| Formula | Symmetry | Case | Functional | Remark | Computed bandgap energy [eV] | observed |
|---|---|---|---|---|---|---|
| BaCaAgIO₆ | Pc | - | HSE | - | 2.71 | - |
| Al₃₁Bi₂Sb₁₅As₁₆ | P1 | - | HSEsol | - | 0.81 | - |
| Cu₂Te₂Se | P1̄ | - | HSE | - | 0.00 | - |
| Pt₃₅SnS₃₆ | Pmm2 | - | HSEsol | - | 0.70 | - |
| Ge₃W₂MoO₁₂ | C2/m | - | HSE | - | 0.91 | - |
| tetrafluorodiborane | P2₁/c | - | DD-r²SCANH | - | 10.68 | - |
| thulium monosilicate | P1̄ | - | HSE | 4f levels left out | 6.39 | - |
| A-type neodymia | - | no spin | r²SCAN | 4f levels left out | 4.24 | Nd2O3 (P-3m1): band gap 4.4 eV (optical measurement) |
| Ca₃₆IrN₁₁Te₁₈ | P321 | - | HSEsol | - | 2.40 | - |
| trimanganese silicide | I4/mmm | - | r²SCANh | - | 0.00 | Mn3Si (Fm-3m): band gap 0 eV (metallic, no gap) |
| Cu₁₆Zn₇PdSi₈Te₁₆S₁₆ | P2 | - | r²SCANh | - | 0.31 | - |
| BiAl(BO₃)₂ | P6₃/m | - | r²SCAN | - | 4.55 | - |
| Hf2NbC2N | P-3m1 | no spin | r²SCAN | - | 0.00 | - |
| LiRhZnGe | F4̄3m | - | HSE | - | 0.00 | - |
| YIrO₄ | P2₁/c | - | HSE | - | 1.17 | - |
| BaHo₂Te₄ | Pnma | - | HSE | 4f levels left out | 1.34 | - |
| BaSr₂Ca₂Si₂N₆ | C2/c | - | r²SCAN | - | 2.16 | - |
| Fe₅Al₈ | R3̄m | - | r²SCAN | - | 0.00 | - |
| Sn₁₂Ge₁₁OsO₄₈ | Cmmm | - | B3LYP | - | 1.75 | - |
| Ba₃Y₄O₉ | R32 | - | HSE | - | 4.79 | Ba3Y4O9 (R3): band gap 5.59 eV (powder, diffuse reflectance) |
| 27R-carborundum | - | - | r²SCAN | - | 2.39 | SiC (hexagonal, P63mc): band gap 3.0 eV (293 K) |
| strontium metaborate | Pbcn | - | HSE | - | 6.84 | - |
| M'-holmium orthotantalate | - | - | r²SCAN | 4f levels left out | 4.58 | - |
| ordered MgSe₀.₅S₀.₅ | P4/mmm | - | HSE | - | 3.08 | - |
| KNbSe₂ | Cm | - | HSE | - | 1.33 | - |
| ZnBe3Se4 | Pmn21 | - | DD-r²SCANH with spin-orbit coupling | - | 4.25 | - |
| Ba₂HoGaSe₅ | P1̄ | - | HSE | 4f levels left out | 2.47 | - |
| PbGe₁₂Si₁₁O₄₈ | C2 | - | r²SCAN | - | 3.29 | - |
| MnWO4 | P2/c | - | HSE | - | 3.53 | - |
| CaTiN2 | I-42d | - | r²SCAN | - | 3.04 | - |
| HgCdSnGeAs₄ | I4̄ | - | HSE | - | 0.00 | - |
| scandium orthoaluminate | C2/m | - | HSE | - | 6.12 | - |